With r²SCAN, we obtain for orthorhombic barium titanium germanate (Cmm2) (on the r2SCAN+D4 structure) (remark: of the electrons alone, at long wavelengths) a n of 1.81 and a refractive index anisotropy (Δn) of 0.0341.
In experiments on PrScO3 (Pnma), the refractive index is 2.15 (film, at 400 nm, ellipsometry). Calculations on orthorhombic praseodymium scandate (Pnma) with BLYP (remark: of the electrons alone, at long wavelengths) yield a n of 2.20 and a refractive index anisotropy (Δn) of 0.0578.
In experiments on ZnSe (F-43m), the refractive index is 2.66 (wavelength given as 500-600 nm). Calculations on sphalerite zinc selenide with PBEsol (remark: of the electrons alone, at long wavelengths) yield a n of 2.73 and a refractive index anisotropy (Δn) of 0.000.
In the lab, KTaO3 (Pm-3m) shows a refractive index of 2.216 (single crystal). With r2SCAN with spin-orbit coupling, by independent particles and with the shift to HSE06's gap, at 589 nm, we obtain for cubic potassium tantalate (on the r2SCAN structure) a n of 2.18 and a refractive index anisotropy (Δn) of 0.000.
Measurements on In2O3 (Ia-3) find a refractive index of 2.08 (cubic, Tl2O3 type, at 589.3 nm). With HSEsol, we obtain for bixbyite indium oxide (Ia-3) (remark: of the electrons alone, at long wavelengths) a n of 2.01 and a refractive index anisotropy (Δn) of 0.000.
Measurements on ZnGeP2 (I-42d) find a refractive index of 3.09 (chalcopyrite) and a size of the birefringence of 0.039 (single crystal, positive (ne > no)). With BLYP, we obtain for chalcopyrite zinc germanium phosphide (I-42d) (remark: of the electrons alone, at long wavelengths) a n of 3.63 and a refractive index anisotropy (Δn) of 0.0752.
In experiments on LiCl (Fm-3m), the refractive index is 1.662 (at 589 nm, 298 K). Calculations on B1 lithium chloride with PBE (remark: of the electrons alone, at long wavelengths) yield a n of 1.72 and a refractive index anisotropy (Δn) of 0.000.
With RPBE, we obtain for trigonal Nb4Sr5O15 (P-3c1) (remark: of the electrons alone, at long wavelengths) a n of 2.18 and a refractive index anisotropy (Δn) of 0.155.
Measurements on ZnAl2O4 (Fd-3m) find a refractive index of 1.805 (at 589 nm). With r2SCAN with independent particles and HSE06's gap, at 589 nm, we obtain for zinc aluminate spinel (on the r2SCAN structure) a n of 1.75 and a refractive index anisotropy (Δn) of 0.000.
With r2SCAN+U+rVV10 with independent particles and G0W0's gap, at 589 nm, we obtain for trigonal cobalt(II) bromide (P-3m1) (on the r2SCAN+U+rVV10 structure) a n of 2.17 and a refractive index anisotropy (Δn) of 0.0784.
Calculations on olivine-type lithium magnesium phosphate with r2SCAN0 (remark: of the electrons alone, at long wavelengths) yield a n of 1.58 and a refractive index anisotropy (Δn) of 0.0168.
Experimentally, BaF2 (Fm-3m) has a refractive index of 1.46 (infrared optical material). With revPBE+D3, we obtain for cubic BaF2 (Fm-3m) (remark: of the electrons alone, at long wavelengths) a n of 1.52 and a refractive index anisotropy (Δn) of 0.000.